Calculated properties

Task: estimate the r2SCAN meta-GGA result for Ti2CGe MAX phase (P63/mmc, #194) (+2% uniaxial strain along [0001]).
Answer: unit-cell parameter a 3.072 Å, c-axis lattice parameter 13.17 Å, ρ 5.566 g cm⁻³, mean NN distance 2.285 Å, shortest bond length from C to its first coordination sphere 2.125 Å and maximum first-shell C–neighbour separation r_max 2.125 Å
In the lab, unstrained Ti2CGe (H-phase, P63/mmc) shows a density of 5.64 g/cm³ (X-ray density, X-ray diffraction). In the lab, unstrained Ti2CGe (MAX phase, P63/mmc) shows a = 3.07, c = 12.93 Å.

Task: estimate the DFT (PBEsol) result for BaZrIn6 (P4/mmm) (+2% uniaxial strain along [001]).
Answer: unit-cell parameter a 4.612 Å, c-axis lattice parameter 9.490 Å, ρ 7.546 g cm⁻³, mean NN distance 3.192 Å, shortest bond length from Ba to its first coordination sphere 3.262 Å and maximum first-shell Ba–neighbour separation r_max 3.455 Å

Q: What does r2SCAN meta-GGA give for antifluorite magnesium germanide (at 1 GPa)?
A: The unit-cell parameter a is 6.316 Å, the ρ is 3.196 g cm⁻³, the mean NN distance is 2.735 Å, the shortest bond length from Mg to its first coordination sphere is 2.735 Å, the maximum first-shell Mg–neighbour separation r_max is 2.735 Å and the relative volume change is -1.765 %.
When Mg2Ge (antifluorite, Fm-3m) at ambient pressure is measured, a = 6.384 Å and the density is 3.08 g/cm³.

Q: What does PBE+U give for RbSr2V3O10 (P4/mmm, #123)?
A: The unit-cell parameter a is 3.764 Å and the c-axis lattice parameter is 15.10 Å.

Task: estimate the DFT (PBEsol) result for In3GaO6 (R3, #146).
Answer: unit-cell parameter a 5.392 Å, c-axis lattice parameter 14.23 Å, ρ 7.093 g cm⁻³, mean NN distance 2.050 Å, shortest bond length from In to its first coordination sphere 2.111 Å and maximum first-shell In–neighbour separation r_max 2.277 Å

Q: What does DFT (PBE) give for GaFeO3 (R32) (remark: not the ground state)?
A: The unit-cell parameter a is 5.109 Å, the c-axis lattice parameter is 13.75 Å, the ρ is 5.564 g cm⁻³, the mean NN distance is 1.967 Å, the shortest bond length from Ga to its first coordination sphere is 1.955 Å and the maximum first-shell Ga–neighbour separation r_max is 2.114 Å.
Experimentally, GaFeO3 (Pna21) has a density of 5330 kg/m³.

Task: estimate the PBE+U result for AgNi2F7 (C2/c, #15).
Answer: unit-cell parameter a 18.02 Å, b 4.979 Å, c-axis lattice parameter 5.623 Å and cell angle beta (conventional cell) 93.10 degrees

Task: estimate the DFT (PBE) result for a two-dimensional (2D) nanosheet of HfZrBi2Br2.
Answer: unit-cell parameter a 3.387 Å, b 6.962 Å, mean NN distance 2.846 Å and thickness d from the bottommost to the topmost atom 4.290 Å

Q: What does DFT (PBEsol) give for VAlO3 (R-3, #148) (-4.5% biaxial strain in the (0001) plane)?
A: The unit-cell parameter a is 4.624 Å, the c-axis lattice parameter is 14.12 Å, the ρ is 4.797 g cm⁻³, the mean NN distance is 1.845 Å, the shortest bond length from V to its first coordination sphere is 1.955 Å and the maximum first-shell V–neighbour separation r_max is 2.010 Å.

Task: estimate the DFT (PBEsol) result for niobium dioxide (I41/a, #88).
Answer: unit-cell parameter a 9.600 Å, c-axis lattice parameter 5.990 Å, ρ 6.012 g cm⁻³, mean NN distance 1.949 Å, shortest bond length from Nb to its first coordination sphere 1.927 Å and maximum first-shell Nb–neighbour separation r_max 2.162 Å
Experimentally, NbO2 (tetragonal, I41/a) has a density of 5.9 g/cm³ (theoretical density).

Task: estimate the DFT (PBEsol) result for Zn6S5Se (P3m1, #156) (+1.5% biaxial strain in the (0001) plane).
Answer: unit-cell parameter a 3.877 Å, c-axis lattice parameter 18.58 Å, ρ 4.337 g cm⁻³, mean NN distance 2.334 Å, shortest bond length from S to its first coordination sphere 2.315 Å and maximum first-shell S–neighbour separation r_max 2.354 Å

Q: What does DFT (PBEsol) give for Ti2SiGe (Pmmm) (-0.5% biaxial strain in the (001) plane)?
A: The unit-cell parameter a is 3.609 Å, the b is 3.754 Å, the c-axis lattice parameter is 4.385 Å, the ρ is 5.491 g cm⁻³, the mean NN distance is 2.604 Å and the shortest bond length from Si to its first coordination sphere is 2.604 Å.

Q: What does r2SCAN meta-GGA give for Hf2WMo3N6 (P3m1) (at 4 GPa)?
A: The unit-cell parameter a is 2.899 Å, the c-axis lattice parameter is 17.23 Å, the ρ is 12.08 g cm⁻³, the mean NN distance is 2.193 Å, the shortest bond length from N to its first coordination sphere is 2.168 Å and the maximum first-shell N–neighbour separation r_max is 2.257 Å.

Q: What does r2SCAN+D3(BJ) give for As4S4TeSe (Imm2) (+3% uniaxial strain along [100])?
A: The unit-cell parameter a is 6.484 Å, the b is 6.337 Å, the c-axis lattice parameter is 14.20 Å, the ρ is 3.611 g cm⁻³, the mean NN distance is 2.337 Å and the shortest bond length from As to its first coordination sphere is 2.264 Å.

Task: estimate the rVV10 result for AlB3N4 (Amm2, #38) (at 2 GPa).
Answer: unit-cell parameter a 2.647 Å, b 12.52 Å, c-axis lattice parameter 9.417 Å, ρ 2.457 g cm⁻³, mean NN distance 1.516 Å and shortest bond length from N to its first coordination sphere 1.364 Å

Task: estimate the r2SCAN meta-GGA result for WSiC2 (Cm, #8) (+1% uniaxial strain along [100]).
Answer: unit-cell parameter a 27.18 Å, b 3.079 Å, c-axis lattice parameter 5.583 Å, ρ 8.400 g cm⁻³, mean NN distance 1.922 Å and shortest bond length from C to its first coordination sphere 1.833 Å

Task: estimate the DFT (PBEsol) result for manganese selenide (Cmc21, #36) (+1% uniaxial strain along [010]).
Answer: unit-cell parameter a 4.042 Å, b 6.890 Å, c-axis lattice parameter 6.656 Å, ρ 4.798 g cm⁻³, mean NN distance 2.462 Å and shortest bond length from Se to its first coordination sphere 2.462 Å
Measurements on unstrained MnSe (Fm-3m) find a density of 5.45 g/cm³.

Q: What does DFT (PBEsol) give for MgZn3O4 (Amm2) (-1.2% biaxial strain in the (010) plane)?
A: The unit-cell parameter a is 3.224 Å, the b is 7.901 Å, the c-axis lattice parameter is 7.697 Å, the ρ is 4.817 g cm⁻³, the mean NN distance is 1.936 Å and the shortest bond length from Mg to its first coordination sphere is 1.928 Å.

Q: What does r2SCAN meta-GGA give for PtPdGeSi (Pmc21) (-0.8% uniaxial strain along [001])?
A: The unit-cell parameter a is 3.604 Å, the b is 6.150 Å, the c-axis lattice parameter is 5.623 Å, the ρ is 10.72 g cm⁻³, the mean NN distance is 2.457 Å and the shortest bond length from Pt to its first coordination sphere is 2.481 Å.

Q: What does DFT (PBEsol) give for Si3C2Ge (P3m1, #156) (remark: doubtful: the k-mesh, or the interpolation on it, may be too coarse)?
A: The unit-cell parameter a is 3.050 Å, the c-axis lattice parameter is 19.31 Å, the mean NN distance is 2.055 Å and the maximum first-shell Si–neighbour separation r_max is 2.698 Å.

Q: What does DFT (PBE) give for Ba4SbNbS8 (C2/m, #12)?
A: The unit-cell parameter a is 16.59 Å, the b is 4.963 Å, the c-axis lattice parameter is 10.04 Å, the ρ is 4.302 g cm⁻³, the mean NN distance is 2.678 Å and the cell angle beta (conventional cell) is 107.8 degrees.

Task: estimate the r2SCAN meta-GGA result for Y2AlSi2 (Immm, #71) (-0.75% biaxial strain in the (001) plane).
Answer: unit-cell parameter a 4.045 Å, b 5.665 Å, c-axis lattice parameter 8.787 Å, ρ 4.305 g cm⁻³, mean NN distance 2.672 Å and shortest bond length from Si to its first coordination sphere 2.389 Å
In the lab, Y2AlSi2 (Immm) shows a = 4.05, b = 5.748, c = 8.663 Å (single crystal, single-crystal X-ray diffraction, on the paper's own axes).

Q: What does DFT (PBE) give for V3Al (Pm-3n) (no spin)?
A: The unit-cell parameter a is 4.804 Å, the ρ is 5.386 g cm⁻³ and the mean NN distance is 2.473 Å.
In experiments on V3Al (A15, Pm-3n), a = 4.829 Å.

Q: What does PBE+U give for Mg3GdNi8 (R3m, #160)?
A: The unit-cell parameter a is 4.884 Å and the c-axis lattice parameter is 24.03 Å.